Computed values

Task: estimate the DFT (r2SCAN) result for MgBe₄S₅ (P2₁).
Answer: mean atomic volume 15.9 Å³ per atom

Task: estimate the DFT (r2SCAN) result for NbSbO₄ (P1̄).
Answer: ΔE_f -2.24 eV atom⁻¹

Q: What does r2SCAN+rVV10 give for Ba2Cd2SbAs2 (C2/m)?
A: The ρ is 6.04 g/cc, the cohesive energy (E_coh) is 3.22 eV atom⁻¹ and the total DOS at the Fermi energy is 0.018 per eV per atom.

Task: estimate the hybrid DFT (HSE06) result for ThTe₂ (Fm3̄m).
Answer: ΔE_f -1.36 eV atom⁻¹

Task: estimate the DFT (r2SCAN) result for marcasite-type RuSb₂ (Pnnm).
Answer: ρ 8.87 g/cc, decomposition energy ΔE_d (compound minus competing phases) -139 meV/atom and cohesive energy (E_coh) 4.08 eV atom⁻¹
In experiments on RuSb2 (Pnnm), the density is 9.063 g/cm³ (loellingite, 298 K).

Q: What does DFT (r2SCAN) give for BaHgO2 (R-3m)?
A: The clamped-ion dielectric permittivity ε(∞) is 3.47.

Q: What does DFT (r2SCAN) give for Y₃Co₂Ge₃ (Cmcm)?
A: The ρ is 6.54 g/cc, the decomposition energy ΔE_d (compound minus competing phases) is 11 meV/atom, the cohesive energy (E_coh) is 4.91 eV atom⁻¹ and the total DOS at the Fermi energy is 0.32 per eV per atom.

Q: What does linear response in PBEsol give for LaGe5 (Immm)?
A: The electron-phonon interaction constant λ is 0.83.

Q: What does DD-r2SCANH with spin-orbit coupling give for LuAl3(BO3)4 (R32)?
A: The lowest direct band-to-band transition energy minus band gap in DD-r2SCANH is 0.07 eV.

Q: What does an independent-particle absorption spectrum (r2SCAN, shifted to G0W0's gap) give for Hg₈Sb₃O₄F₁₅ (P1̄) (gap: G0W0, wavelength: 589, thickness: 500)?
A: The computed blueshift of the optical absorption onset from the electronic band gap is 0.11 eV, the refractive index n (λ = 589 nm) is 1.86 and the birefringence at a wavelength of 589 nm is 0.278.

Task: estimate the DFT (r2SCAN) result for Ba₂SrTeO₆ (C2/m).
Answer: mean atomic volume 15.9 Å³ per atom

Q: What does r2SCAN+rVV10 give for NaLiF₂ (R3m)?
A: The net magnetization is 0.00 μB/atom.

Task: estimate the phonons alone in r2SCAN, at 300 K result for MgNi₂B₂ (I4/mmm).
Answer: electron mean free path λ at 300 K (r2SCAN) 6.0 nm

Task: estimate the DD-RSH-CAM with spin-orbit coupling result for CsAgCdSe2 (Cmme).
Answer: computed DD-RSH-CAM minimum direct gap minus fundamental gap 0.35 eV

Task: estimate the DFT (r2SCAN) result for KPtTl (F4̄3m).
Answer: ρ 7.69 g/cc, decomposition energy ΔE_d (compound minus competing phases) 253 meV/atom and total DOS at the Fermi energy 0.50 per eV per atom

Task: estimate the DFT (r2SCAN) result for YCo₂B₂ (I4/mmm).
Answer: mean atomic volume 11.8 Å³ per atom
In the lab, it shows a volume of 11.84 Å³/atom (diffraction).

Q: What does anisotropic Eliashberg theory in PBEsol give for Ca₂TlGa (Fm3̄m)?
A: The T_c (aniso. Eliashberg) is 0.7 K.

Q: What does DFT (r2SCAN) give for PbZrS₂ (P6₃/mmc)?
A: The net magnetization is 0.00 μB/atom.

Task: estimate the r2SCAN+rVV10 result for zeta-Nb₄C₃.
Answer: spin polarization of the current (negative for minority spin) 0.0 %, rms Fermi velocity 4.79 10⁵ m/s, lowest Drude plasma frequency in any crystal direction 2.47 eV, resistivity–MFP product 20.4 10⁻¹⁶ Ω m², (ρλ)_min (best transport axis) 16.6 10⁻¹⁶ Ω m² and resistivity times electron mean free path along the axis where the product is largest 37.5 10⁻¹⁶ Ω m²

Task: estimate the DFT (r2SCAN) result for Ta2NiH (C2/m).
Answer: ρ 14.49 g/cc, decomposition energy ΔE_d (compound minus competing phases) -2 meV/atom, cohesive energy (E_coh) 5.98 eV atom⁻¹ and total DOS at the Fermi energy 0.56 per eV per atom

Task: estimate the DFT (r2SCAN) result for TiVSiC (P-3m1).
Answer: ΔE_f -0.72 eV atom⁻¹

Q: What does DFT (r2SCAN) give for CaHg₃ (Pm3̄m)?
A: The net magnetization is 0.00 μB/atom.

Task: estimate the PBE0 result for Ba₂Ti₂SiO₈ (Pc).
Answer: net magnetization 0.00 μB/atom

Task: estimate the DFT (r2SCAN) result for β-KBiSe₂.
Answer: mean atomic volume 30.6 Å³ per atom
Experimentally, it has a volume of 30.22 Å³/atom (298 K, diffraction).

Task: estimate the r2SCAN+U result for K₂BeCrF₆ (I4/mmm).
Answer: ΔE_f -3.04 eV atom⁻¹

Q: What does DFT (r2SCAN) give for Na₃H(OH)₂ (C2)?
A: The hydrostatic piezoelectric charge coefficient is 2.8 pC/N, the lowest eigenvalue of the piezoelectric strain tensor d_3jk (field along polar axis 3) is -10.2 pC/N, the largest shear piezoelectric strain constant is 27.8 pC/N and the highest piezoelectric coupling k² for thickness-shear vibration is 6.4 %.

Task: estimate the PBEsol with the coupling to phonons result for CaLa₃H₂ (R3̄m).
Answer: electronic specific heat coefficient γ 25.81 mJ/(mol K²)

Task: estimate the DFT (PBEsol) result for CsV₃O₆(SeO₃)(TeO₃) (P6₃).
Answer: largest e_33 over all crystal orientations 0.64 C m⁻², maximum longitudinal piezoelectric coefficient d_33 8.4 pC/N, maximum longitudinal piezoelectric voltage coefficient 72.8 mV m/N, largest shear piezoelectric strain constant 11.9 pC/N, hydrostatic piezoelectric charge coefficient 15.1 pC/N and highest piezoelectric coupling k² for thickness-longitudinal vibration 6.0 %

Q: What does DFT (r2SCAN) give for ScHfN₂ (P6₃/mmc)?
A: The mean atomic volume is 11.4 Å³ per atom.

Q: What does r2SCAN+rVV10 give for CsAg₃Se₂ (C2/m)?
A: The electron density-of-states effective mass is 0.19 m_e, the minimum directional electron effective mass is 0.20 m_e, the electron effective mass in the heaviest direction is 0.22 m_e, the splitting between the lowest and next conduction bands at the conduction band minimum is 1.31 eV, the density of states effective mass of holes m_dh is 2.12 m_e and the effective hole mass m_h* along the direction of smallest mass is 0.25 m_e.

Task: estimate the vdW-DF3-opt2 result for ZrSnTe (P4/nmm).
Answer: mean atomic volume 24.2 Å³ per atom

Task: estimate the r2SCAN+rVV10 result for AlCH (P4/nmm).
Answer: net magnetization 0.00 μB/atom